DFT results

DFT-HSE06 gives Au₂ZnSiS₄ (I4̄, #82) an E_form of -0.43 eV atom⁻¹.
HSE06+D3(BJ) predicts that ZrHfSe₂Te₂ (P2/m, #10) (using the ZrTiSe₂Te₂ cell parameters) has a theoretical E_gap of 0.00 eV.
DFT-r2SCAN gives ScTlS₂ (R3̄m, #166) a m_h* (harmonic average over directions) of 0.337 m₀.
vdW-DF-cx gives TaNiGe (Pnma, #62) (remark: doubtful: it includes the strain energy of another functional's geometry) an E_form of -0.43 eV atom⁻¹.
AM05 predicts that LiAg₂Si (Fm3̄m, #225) has a lowest ω_opt(Γ) (< 0 if imaginary) of 106.6 1/cm.
PET-OMat-S (machine-learned potential) gives Eu₃Zn₂Ga (P4/mmm, #123) a volume per atom of 26.5 A^3/atom.
PBEsol+U gives Zr₃MnO (Pm3̄m, #221) (uniaxial [110] strain of -3%, laterally clamped) (remark: doubtful) a strain-induced change in total energy of 11.19 meV/atom and a σ_uniaxial (tensile > 0) of -6.787 GPa.
SevenNet-0 (machine-learned potential) predicts that Sr₃OSe₂ (P3̄m1, #164) has a volume per atom of 26.1 A^3/atom.
PET-MAD-S 1.6 (machine-learned potential) gives MgPd₂Sn (Fm3̄m, #225) (remark: without LO-TO splitting) a top zone-centre optical mode of 237 1/cm.
DFT-PBEsol predicts that In₃GaAl₂P₄As₂ (Cm, #8) (remark: doubtful) has a static dielectric constant ε_0 of 13.4.
DFT-PBEsol predicts that CoAuBi3 (P21/m) has a lowest ω_opt(Γ) (< 0 if imaginary) of 32.77 1/cm.
MACE-MPA-0 (machine-learned potential) gives Cu3Au-type ZrPt₃ a volume per atom of 16.6 A^3/atom. As measured, it has a volume of 15.88 Å³/atom (diffraction).
DD-r2SCANH gives Mg₂Zn₃Se₅ (R3m, #160) a theoretical E_gap of 3.23 eV.
SCAN+rVV10 gives MoWS₆ (C2/m, #12) a density of electronic states g(E) within roughly 0.4 eV on either side of the Fermi level of 0.557 states/eV per atom.
HSE06+D3 predicts that alpha-nitrogen (Pa3̄, #205) (remark: doubtful: the result may have an error that comes from the set-up or the analysis) has a lowest ω_opt(Γ) (< 0 if imaginary) of -34.49 1/cm.
PET-MAD-S 1.6 (machine-learned potential) gives Rb₂KPdF₆ (I4/m, #87) an E_form of -2.46 eV atom⁻¹.